Ir2RhVY2 (C2/m)
functional: GGA-PBEsol
E_form: -0.77 eV per atom

Cu2Mg (P63/mmc)
functional: GGA-PBEsol
atomic volume: 13.9 Å³ per atom
expt.: Cu2Mg (Fd-3m): volume = 14.42 Å³/atom (diffraction)

TiCo2NiSi2 (Pmn21), (100) surface, 3.6 Å film
functional: LDA
ionisation energy: 4.12 eV

ordered PtGe0.5Si0.5 (Pmc21)
functional: r²SCAN+SOC
atomic volume: 15.7 Å³ per atom

ordered Sn0.5Si2.5N4 (F-43m)
functional: SOGGA
atomic volume: 9.0 Å³ per atom

Bi2PoSe2 (R3m), 2D sheet, 2 layers
functional: rVV10
remark: doubtful
conduction band minimum below the vacuum level: 5.85 eV

ordered Mg0.4Cd0.4Hg0.2Te (Cm), phosphorus atom occupying a tellurium lattice site (next to 2 Hg and 2 Mg), 1 in 15
functional: mBEEF
remark: doubtful: it includes the strain energy of another functional's geometry
substitutional energy: 1.86 eV

CdPSb (C2), (100) facet, 4.4 Å film
functional: GGA-PBEsol
specific surface energy: 0.44 J/m2

CuHf6Te2 (P-62m), (10-10) facet, 6.5 Å film
functional: r²SCAN
electronic DOS in a window of about ±0.2 eV centered on the Fermi energy: 1.283 states/eV per atom

Hf4ZrSe10 (C2/m), sheet, 1 layer
functional: LDA
ionisation energy: 5.70 eV

AlC2Nb2W (P3m1), neutral tungsten monovacancy (6-fold site), 48-atom cell
functional: TM
electronic DOS in a window of about ±0.4 eV centered on the Fermi energy: 0.349 states/eV per atom

CdZnTe2 (R3m)
functional: HSE
calculated width of the largest electronic gap close to EF: 1.616 eV
calculated electronic gap between occupied and empty levels: 1.616 eV

Ge5Sn (P-4m2), aluminum atom occupying a germanium lattice site (site 3 of 6), 1 in 20
functional: GGA-PBEsol
substitutional energy: 0.25 eV

Fe4InTi (F-43m)
functional: GGA-PBEsol
remark: doubtful
electronic DOS in a window of about ±0.4 eV centered on the Fermi energy: 0.795 states/eV per atom
spin polarization P close to the Fermi level: -5.78 %
largest local spin magnetic moment μ_spin: 1.700 μB

Cu2SiS3 (Fdd2), Te substituting for S (site 3 of 3), 1 in 12
functional: HSE12
calculated width of the largest electronic gap close to EF: 2.633 eV
calculated electronic gap between occupied and empty levels: 2.633 eV
expt.: undoped Cu2SiS3 (phase not stated): band gap = 2.56 eV

Ag6MgY (C2/m), neutral yttrium monovacancy, 32-atom cell, from the pure elements
functional: r²SCAN+SOC
remark: doubtful: it includes the strain energy of another functional's geometry
ΔEf: 2.23 eV